First-principles data

MgTe4Zn3 (P3m1); DFT (r2SCAN); atomic volume: 29.8 Å³ per atom
Ga3PtZr4 (P4/mmm); hybrid DFT (HSE06); atomic volume: 18.4 Å³ per atom
NbTa4Te4 (I4/m); DFT (PBEsol); atomic volume: 21.1 Å³ per atom
CaAu4Al8 (I4/mmm); MACE-MPA-0 (machine-learned potential); atomic volume: 17.8 Å³ per atom
HfPo (P63/mmc); PET-MAD-S 1.6 (machine-learned potential); atomic volume: 25.3 Å³ per atom; vs measured: volume 23.95 Å³/atom (diffraction)
MgSiO3 post-perovskite (Cmcm); DFT (PBEsol); atomic volume: 8.2 Å³ per atom; vs measured: MgSiO3 (Pbca): volume 10.42 Å³/atom (diffraction)
F2Fr2H2Ni (Fmmm); DFT (PBEsol); atomic volume: 23.3 Å³ per atom
Ag8P (I4/mmm); PET-OMat-S (machine-learned potential); atomic volume: 17.6 Å³ per atom
As3Fe2GeP5Si7 (P1); DFT (PBEsol); atomic volume: 16.6 Å³ per atom
Co2P2O7 (cobalt(II) pyrophosphate) (P21/c); DFT (PBEsol) (remark: not the ground state); atomic volume: 10.7 Å³ per atom; vs measured: volume 10.99 Å³/atom (173 K, diffraction)
TaNbO5 (Pmc21); DFT (PBEsol); atomic volume: 17.3 Å³ per atom
pyrochlore-type scandium disilicate; SevenNet-l3i5 (machine-learned potential); atomic volume: 9.4 Å³ per atom; vs measured: Sc2Si2O7 (C2/m): volume 11.47 Å³/atom (diffraction)
N5Nb3V (Cm); PET-MAD-S 1.6 (machine-learned potential); atomic volume: 10.8 Å³ per atom
BaO9Pb2Sc4 (R-3m); MACE-MPA-0+D3(BJ) (machine-learned potential); atomic volume: 14.2 Å³ per atom
CdHgV2O6 (P1); rev-vdW-DF2; atomic volume: 15.3 Å³ per atom
AuH2Li (R-3m); r2SCAN+D3(BJ)-ATM; atomic volume: 10.4 Å³ per atom
InPb3Ru2 (Fmmm); r2SCAN+SOC; atomic volume: 23.3 Å³ per atom
Ir8Ni (Immm); MACE-MPA-0 (machine-learned potential); atomic volume: 14.1 Å³ per atom
CsO4I (I41/amd); MACE-MPA-0 (machine-learned potential); atomic volume: 25.2 Å³ per atom; vs measured: CsO4I (Pnma): volume 21.20 Å³/atom (diffraction)
AuPd3 (I4/mmm); DFT (r2SCAN); atomic volume: 15.6 Å³ per atom
Cu4LaO4S2Sb3Se2 (I4mm); DFT (r2SCAN); atomic volume: 16.2 Å³ per atom
Y4CoNi2Ga (Pmm2); DFT (PBEsol); atomic volume: 20.1 Å³ per atom
InAl4As2Sb3 (Cm); DFT-LDA; atomic volume: 26.8 Å³ per atom
As3F4PSr4 (Cm); DFT (r2SCAN); atomic volume: 20.4 Å³ per atom
SbSe4Ti (C2/m); r2SCAN+D3(BJ); atomic volume: 24.5 Å³ per atom
Li3PO4 (I-42m); DFT (r2SCAN); atomic volume: 9.5 Å³ per atom; vs measured: Li3PO4 (Pnma): volume 9.89 Å³/atom (diffraction)
HgKSnTe4Tl (I222); DFT (r2SCAN); atomic volume: 34.4 Å³ per atom
AlBa2O6Ru (Fm-3m); hybrid DFT (HSE06) (remark: not the ground state); atomic volume: 12.2 Å³ per atom
Ba4S12SnTi3 (I4mm); DFT (PBEsol); atomic volume: 22.5 Å³ per atom
Cl4FrK2Rb (P2/m); MS1; atomic volume: 36.9 Å³ per atom
HfMoSe8Sn2 (C2/m); rVV10 (remark: not the ground state); atomic volume: 25.8 Å³ per atom
Cu2VSe2S2 (Cmm2); rev-vdW-DF2; atomic volume: 21.6 Å³ per atom